Calculated properties

Calculations on NbMoN$_{2}$ (space group P-3m1) with GGA-PBEsol yield an enthalpy of formation of -0.94 eV/atom.
Calculations on Sn$_{2}$Pb$_{3}$SeTe$_{4}$ (space group Cm) with MS2 (remark: doubtful: it includes the strain energy of another functional's geometry) yield an enthalpy of formation of -0.34 eV/atom.
Calculations on CoCu (space group Fd-3m) with PET-OMat-S (machine-learned potential) yield an enthalpy of formation of 0.13 eV/atom.
Calculations on NaLaPb$_{2}$O$_{6}$ (space group I-42m) with r²SCAN yield an enthalpy of formation of -1.78 eV/atom.
With AM05, we obtain for HfTi$_{2}$TaN$_{4}$ (space group P2/m) an enthalpy of formation of -1.87 eV/atom.
With r²SCAN, we obtain for FeNiO$_{3}$ (space group R-3) (remark: doubtful: it includes the strain energy of another functional's geometry) an enthalpy of formation of -1.35 eV/atom.
Calculations on Zn$_{2}$SeO (space group P3m1) with r²SCAN yield an enthalpy of formation of -1.02 eV/atom.
With SevenNet-l3i5 (machine-learned potential), we obtain for ScIn2AlO6 (space group R3) an enthalpy of formation of -2.37 eV/atom.
Calculations on PbCdTe$_{2}$ (space group Pmn2$_{1}$) with PET-MAD-S 1.6 (machine-learned potential) yield an enthalpy of formation of -0.45 eV/atom.
Calculations on zinc-blende SiGe with optB86b-vdW (remark: doubtful: it includes the strain energy of another functional's geometry) yield an enthalpy of formation of 0.03 eV/atom.
Calculations on PtZr (space group Pm-3m) with GGA-PBE yield an enthalpy of formation of -0.92 eV/atom. As measured, PtZr (Cmcm) has a formation enthalpy of -190 kJ/mol.
Calculations on InGaS2 (space group P-6m2) with SevenNet-0+D3(BJ) (machine-learned potential) yield an enthalpy of formation of -0.64 eV/atom.
Calculations on B1 ZrN with GGA-PBEsol yield an enthalpy of formation of -1.97 eV/atom. Measurements on it find a formation enthalpy of -372 kJ/mol (298 K).
Calculations on SrSn$_{2}$ (space group P6/mmm) with DFT-LDA yield an enthalpy of formation of -0.51 eV/atom.
Calculations on PaN (space group P6$_{3}$/mmc) with revTPSS yield an enthalpy of formation of -1.20 eV/atom.
Calculations on TiVO4 (space group I-4m2) with GGA-PBEsol yield an enthalpy of formation of -2.76 eV/atom.